First-principles data

* Bi₂ClGdO₄ in P4/mmm: DFT-r2SCAN calculated min. direct gap 1.79 eV
* BiGeTe₃ in R-3: DFT-HSE06 calculated min. direct gap 0.83 eV, calculated band gap including spin-orbit coupling 0.15 eV
* CaF₃Li in Cmcm: DFT-HSE06 calculated min. direct gap 9.84 eV
* CaMo₂O₈Ra in P-3m1: DFT-HSE06 calculated min. direct gap 6.07 eV, mass density 4.14 g cm⁻³, decomposition energy (negative if stable) 19 meV atom⁻¹
* BaCu₂Se₄Si in Ama2: HSEsol calculated min. direct gap 2.56 eV, mass density 5.27 g cm⁻³, decomposition energy (negative if stable) -31 meV atom⁻¹ [observed: BaCu2Se4Si (P3221): band gap 2.62 eV (powder); BaCu2Se4Si (trigonal): density 5.281 g/cm³ (single crystal, calculated from X-ray cell)]
* RbCoF4 in P4/mbm: r²SCAN+U calculated min. direct gap 2.57 eV
* GeLi₂O₃ in C2/c: DFT-r2SCAN calculated min. direct gap 4.07 eV [observed: GeLi2O3 (Cmc21): optical gap 6.0 eV]
* O₂Ti-II in Pbcn: DFT-HSE06 calculated min. direct gap 4.30 eV, mass density 4.37 g cm⁻³, decomposition energy (negative if stable) 29 meV atom⁻¹ [observed: density 4.37 g/cm³ (srilankite); O2Ti (anatase, I41/amd): smallest direct gap 3.5 eV]
* ferroelectric PS₃Sn: DFT-HSE06 calculated min. direct gap 2.90 eV
* RhS₄TlZr in C2/c: DFT-HSE06 calculated min. direct gap 1.50 eV
* Cl₆CuLiRb₂ in Fm-3m: DFT-r2SCAN calculated min. direct gap 0.50 eV
* F₆NiRb₂ in Fm-3m: DFT-HSE06 calculated min. direct gap 4.67 eV
* Cs2CdO2 in I4/mmm: DFT-HSE06 calculated min. direct gap 3.11 eV
* CuI in Pm: DFT-HSE06 calculated min. direct gap 1.87 eV [observed: CuI (F-43m): band gap 3.1 eV (approximate value)]
* CaMg3GeN4 in Cm: DFT-HSE06 calculated min. direct gap 2.33 eV
* AgSe₅ in C2: DFT-HSE06 calculated min. direct gap 1.43 eV
* AuGaTe2 in I-42d: DFT-HSE06 calculated min. direct gap 0.28 eV
* CuKS₄Y₂ in Cmcm: DFT-HSE06 calculated min. direct gap 2.14 eV, mass density 3.71 g cm⁻³, decomposition energy (negative if stable) -15 meV atom⁻¹
* K₂O₁₁P₄ in C2: DFT-r2SCAN calculated min. direct gap 6.16 eV
* CuF₆Fe in P2₁/c: r²SCAN+U calculated min. direct gap 1.86 eV
* As₄Be₄LiRb₃ in Cm: DFT-HSE06 calculated min. direct gap 2.28 eV
* Cl₄Mo in P-1: r²SCAN+U+rVV10 calculated min. direct gap 0.77 eV
* Zr2OsPtSb2 in Pmn21: DFT-HSE06 calculated min. direct gap 1.82 eV
* LiSe₂Tl in I-42d: DFT-PBE calculated min. direct gap 0.82 eV